DFT results

LiVF₄ (space group I4₁md, no. 109), +3.6% biaxial strain in the (100) plane by DFT-PBEsol → unit-cell edge length c 6.288 Å, ρ_calc 3.277 g cm⁻³, average nearest-neighbor distance ⟨d_NN⟩ 1.925 Å, shortest bond length from F to its first coordination sphere 1.889 Å, longest center-to-vertex distance in the F coordination polyhedron 2.430 Å, lattice strain Δd/d_0 of the (100) planes -1.629 %
Cd₄Hg₄Te₇Se (space group P3m1, no. 156), +1.6% biaxial strain in the (10-10) plane by DFT-PBEsol → unit-cell edge length c 7.596 Å, ρ_calc 6.750 g cm⁻³, average nearest-neighbor distance ⟨d_NN⟩ 2.775 Å, shortest bond length from Se to its first coordination sphere 2.679 Å, longest center-to-vertex distance in the Se coordination polyhedron 2.705 Å, lattice strain Δd/d_0 of the (10-10) planes -1.687 %
gallium phosphide (space group R-3m, no. 166), +1% biaxial strain in the (11-20) plane by DFT-PBEsol → unit-cell edge length c 19.26 Å, ρ_calc 4.079 g cm⁻³, average nearest-neighbor distance ⟨d_NN⟩ 2.296 Å, shortest bond length from P to its first coordination sphere 2.216 Å, longest center-to-vertex distance in the P coordination polyhedron 2.388 Å, lattice strain Δd/d_0 of the (11-20) planes -0.470 %; vs observed: unstrained GaP (F-43m): density = 4.13 g/cm³ (theoretical density)
SiGe (space group P3m1), +2% biaxial strain in the (10-10) plane by DFT-PBEsol → unit-cell edge length c 9.810 Å, ρ_calc 3.783 g cm⁻³, average nearest-neighbor distance ⟨d_NN⟩ 2.409 Å, shortest bond length from Si to its first coordination sphere 2.388 Å, longest center-to-vertex distance in the Si coordination polyhedron 2.443 Å, lattice strain Δd/d_0 of the (10-10) planes -0.993 %
Sr₂ZnN₂ (space group I4/mmm, no. 139), -1% biaxial strain in the (100) plane by DFT-PBEsol → unit-cell edge length c 12.59 Å, ρ_calc 4.862 g cm⁻³, average nearest-neighbor distance ⟨d_NN⟩ 2.086 Å, shortest bond length from Zn to its first coordination sphere 1.816 Å, longest center-to-vertex distance in the Zn coordination polyhedron 1.816 Å, lattice strain Δd/d_0 of the (100) planes 0.597 %; vs observed: unstrained Sr2ZnN2 (I4/mmm): a = 3.857, c = 12.935 Å (diffraction)
Pd₂TeSeS₂ (space group Pc, no. 7), +1.2% uniaxial strain along [001] by DFT (r2SCAN) (remark: doubtful) → unit-cell edge length c 8.415 Å
molybdenum mononitride (space group P6₃/mmc, no. 194), +0.8% uniaxial strain along [11-20] by DFT-PBEsol → unit-cell edge length c 11.29 Å, ρ_calc 9.251 g cm⁻³, average nearest-neighbor distance ⟨d_NN⟩ 2.146 Å, shortest bond length from Mo to its first coordination sphere 2.130 Å, longest center-to-vertex distance in the Mo coordination polyhedron 2.194 Å, mean transverse normal strain -0.184 %; vs observed: unstrained MoN (phase not stated): density = 9180 kg/m³
BN (space group P63/mmc), +1% biaxial strain in the (0001) plane by rVV10 (remark: doubtful) → unit-cell edge length c 6.702 Å; vs observed: unstrained BN (hexagonal (B12), P63/mmc): a = 2.51, c = 6.7 Å